First-principles data

cubic Ca1 La1 Zn2 (Fm-3m)
functional: HISS
volume: 26.3 Å^3/atom

BaCu2GaGe (I-4m2)
functional: GGA-PBEsol
volume: 19.7 Å^3/atom

orthorhombic Cd1 Pb1 Se4 Sn2 (Pmmm)
functional: r²SCAN
volume: 26.7 Å^3/atom

rhombohedral ordered CdS0.8Te0.2 (R3m)
functional: GGA-PBEsol
volume: 26.4 Å^3/atom

trigonal Ge2 Sb1 Sc1 Se5 (P3m1)
functional: r²SCAN+rVV10
volume: 25.0 Å^3/atom

cubic Hg1 K1 Rb1 Te1 (F-43m)
functional: GGA-PBEsol
volume: 36.2 Å^3/atom

monoclinic Ba1 Se4 Sr1 Ti1 (P2_1/m)
functional: optB88-vdW
volume: 30.7 Å^3/atom

Nb2GaC MAX phase, -0.75% biaxial strain in the (0001) plane
functional: mBEEF
volume: 14.1 Å^3/atom

MgV2O6 (C2/m)
functional: PET-OMat-S (machine-learned potential)
volume: 13.8 Å^3/atom
experimental value: volume = 11.28 Å³/atom (diffraction)

trigonal F6 Ga1 Nb1 (P312), +1.6% biaxial strain in the (0001) plane
functional: GGA-PBEsol
remark: doubtful
volume: 18.9 Å^3/atom

SnSi3O8 (P2/m)
functional: rigid-ion Morse (force field)
volume: 9.2 Å^3/atom

tetragonal Ca1 Sb1 Sr1 (I4/mmm), at 6 GPa
functional: LDA+SOC
volume: 28.1 Å^3/atom

rock-salt ZnSe, +1% biaxial strain in the (001) plane
functional: TPSS
volume: 18.9 Å^3/atom
experimental value: unstrained ZnSe (F-43m): volume = 22.76 Å³/atom (diffraction)

TaW3 (Immm)
functional: HISS
volume: 16.2 Å^3/atom

rhombohedral Ca2 Cu3 Si1 (R-3m)
functional: vdW-DF2
volume: 18.7 Å^3/atom

rock-salt InP (Fm-3m), -1.5% uniaxial strain along [111]
functional: r²SCAN
volume: 20.6 Å^3/atom
experimental value: unstrained InP (F-43m): volume = 25.41 Å³/atom (diffraction)

trigonal Al1 Cu2 Si2 (P-3m1)
functional: OFR2
volume: 14.5 Å^3/atom

tetragonal Ba2 Ca6 La3 Sr1 (I4mm)
functional: SOGGA
volume: 42.5 Å^3/atom

ZrTe2S6 (C2/m), -2% biaxial strain in the (001) plane
functional: rVV10
volume: 24.3 Å^3/atom

rhombohedral Cd3 Mg2 Se1 Te4 (R3m), +0.8% biaxial strain in the (10-10) plane
functional: GGA-PBEsol
volume: 32.7 Å^3/atom

orthorhombic Al1 As4 B1 In2 (Amm2), at 3 GPa
functional: optB88-vdW
volume: 22.7 Å^3/atom

antifluorite Mg2Ge (Fm-3m)
functional: HSE
volume: 21.7 Å^3/atom

trigonal S4 Se2 Sn2 Zr1 (P3m1)
functional: r²SCAN+rVV10
volume: 23.9 Å^3/atom

tetragonal Ga1 Hf3 Ru2 (P4/mmm)
functional: OFR2
volume: 17.0 Å^3/atom